When NaAgTe [Cmme] is calculated with PBEsol (remark: doubtful; without LO-TO splitting), the highest zone-center phonon is 207 cm-1.

When CaMg2Sb2 [P-3m1, No. 164] (under 8 GPa pressure) is calculated with LDA (remark: without LO-TO splitting), the highest zone-center phonon is 290 cm-1.

When InGa2BSb3P [Cm] (+1% biaxial strain in the (010) plane) is calculated with PET-OMat-S (machine-learned potential) (remark: without LO-TO splitting), the highest zone-center phonon is 553 cm-1.

We ran vdW-DF3-opt2 on HNaTe [P21/m, No. 11] (remark: without LO-TO splitting) and found that its highest zone-center phonon is 1946 cm-1.

When CoCuSn4 [P4/mmm, No. 123] is calculated with PBEsol (remark: without LO-TO splitting), the highest zone-center phonon is 187 cm-1.

When AlGe2MgY [P3m1, No. 156] is calculated with r2SCAN (remark: without LO-TO splitting), the highest zone-center phonon is 302 cm-1.

When SnS2 (P-3m1) is measured, the highest zone-centre phonon is 339 cm⁻¹ (single crystal, room-temperature far-infrared reflectivity). We ran rVV10 on tin disulfide [R-3m, No. 166] (remark: without LO-TO splitting) and found that its highest zone-center phonon is 330 cm-1.

When V2Cu3 [I4/mmm] (on the lattice of V2Co3) is calculated with MACE-MPA-0 (machine-learned potential) (remark: without LO-TO splitting), the highest zone-center phonon is 300 cm-1.

When In2Mg6Sr [P4/mmm, No. 123] is calculated with PET-OMat-S (machine-learned potential) (remark: without LO-TO splitting), the highest zone-center phonon is 231 cm-1.

We ran CHGNet 0.3.0 (machine-learned potential) on CuPdSr2 [R3m, No. 160] (-3% biaxial strain parallel to (11-20), zero out-of-plane strain) (remark: without LO-TO splitting) and found that its highest zone-center phonon is 167 cm-1.

When As2BrClSr4 [P2/m, No. 10] (-1% (100) biaxial strain) is calculated with PBEsol (remark: without LO-TO splitting), the highest zone-center phonon is 178 cm-1.

We ran PET-OMAD-S+D3(BJ) (machine-learned potential) on Al2As6GaIn3 [P-4m2, No. 115] (remark: without LO-TO splitting) and found that its highest zone-center phonon is 367 cm-1.

We ran PBEsol on Sn2SiGe3 [P3m1] (remark: without LO-TO splitting) and found that its highest zone-center phonon is 339 cm-1.

We ran r2SCAN+D3(BJ)-ATM on bismuth oxyfluoride [P63mc, No. 186] (remark: without LO-TO splitting) and found that its highest zone-center phonon is 440 cm-1.

When BaCaGe2Zn2 [P-3m1, No. 164] (fixed BaCaZn2Sn2 cell) is calculated with PET-OMat-S (machine-learned potential) (remark: doubtful: it relaxed to a cell whose proportions differ from the given one's by over 8%; without LO-TO splitting), the highest zone-center phonon is 160 cm-1.

When L10 FeNi (+1.5% biaxial strain parallel to (110), zero out-of-plane strain) is calculated with PBEsol (remark: without LO-TO splitting), the highest zone-center phonon is 282 cm-1.

We ran HSE06 on AgAuCuTaTe4 [P222, No. 16] (remark: without LO-TO splitting) and found that its highest zone-center phonon is 211 cm-1.

We ran PBEsol on MnO3Sr2 [Immm, No. 71] (uniaxial strain ε = -0.5% along [010]) (remark: without LO-TO splitting) and found that its highest zone-center phonon is 556 cm-1.

When NbRe2Zr [P4/mmm, No. 123] is calculated with r2SCAN (remark: without LO-TO splitting), the highest zone-center phonon is 283 cm-1.

When Ba2CoZnO2Se2 [P3m1] is calculated with SevenNet-0 (machine-learned potential) (remark: not the ground state; without LO-TO splitting), the highest zone-center phonon is 504 cm-1.

We ran PET-MAD-S 1.6+D3(BJ) (machine-learned potential) on MoSe4Sr [I41/a, No. 88] (remark: without LO-TO splitting) and found that its highest zone-center phonon is 356 cm-1.

We ran PET-OMAD-S (machine-learned potential) on CN2Nb3 [I4/mmm, No. 139] (remark: without LO-TO splitting) and found that its highest zone-center phonon is 688 cm-1.

We ran MACE-MPA-0 (machine-learned potential) on CuNa2RbS2 [I4/mmm, No. 139] (remark: without LO-TO splitting) and found that its highest zone-center phonon is 413 cm-1.

We ran PBEsol on MoTa5 [C2/m, No. 12] (fixed V5Mo cell) (remark: without LO-TO splitting) and found that its highest zone-center phonon is 313 cm-1.

We ran PBEsol on Ta3W5 [Im-3m, No. 229] (remark: without LO-TO splitting) and found that its highest zone-center phonon is 214 cm-1.

When La2Ni3Si [P-6m2, No. 187] is calculated with SevenNet-l3i5 (machine-learned potential) (remark: without LO-TO splitting), the highest zone-center phonon is 296 cm-1.

As measured, unstrained PbO2 (P42/mnm) has a highest zone-centre phonon of 653 cm⁻¹ (Raman). We ran PET-OMAD-S+D3(BJ) (machine-learned potential) on scrutinyite (lead dioxide) (uniaxial strain ε = -0.5% along [100]) (remark: without LO-TO splitting) and found that its highest zone-center phonon is 602 cm-1.

When quaternary Heusler CoCrFeGa [F-43m, No. 216] is calculated with r2SCAN (remark: doubtful: the cells may be in different spin or electronic states, so their differences needn't come from the stated change; without LO-TO splitting), the highest zone-center phonon is 265 cm-1.

When Al4InP5 [R3m, No. 160] (under 3 GPa pressure) is calculated with PET-OMAD-S (machine-learned potential) (remark: without LO-TO splitting), the highest zone-center phonon is 480 cm-1.

We ran Stillinger-Weber (force field) on Cd3STe4Zn2 [Imm2, No. 44] (remark: without LO-TO splitting) and found that its highest zone-center phonon is 360 cm-1.

We ran PET-MAD-S 1.6 (machine-learned potential) on Br3CsRb2 [P-3m1, No. 164] (fixed CsRb2Cl3 cell) (remark: without LO-TO splitting) and found that its highest zone-center phonon is 124 cm-1.

When Pb3SSe2 [P-3m1, No. 164] is calculated with PET-OMAD-S (machine-learned potential) (remark: without LO-TO splitting), the highest zone-center phonon is 180 cm-1.